Simulation summary

Crystal  Space group  Case  Theory  Remark  Highest-frequency Γ mode without LO–TO splitting [cm-1]  expt.
Pb3S2Te  P-3m1  -  r2SCAN  without LO-TO splitting  222  -
Mo2S2SeTe  P3m1  -0.5% biaxial strain in the (0001) plane  rVV10  without LO-TO splitting  409  -
hexagonal La2O3  -  -  r2SCAN+D4  without LO-TO splitting  445  highest zone-centre phonon 408 cm⁻¹ (single crystal, Raman spectroscopy)
fergusonite NbYO4  C2/c  uniaxial [001] strain of +0.75%  PBEsol  without LO-TO splitting  795  unstrained NbYO4 (M fergusonite (monoclinic), C2/c): highest zone-centre phonon 815 cm⁻¹ (powder, Raman-active modes only, Raman spectroscopy)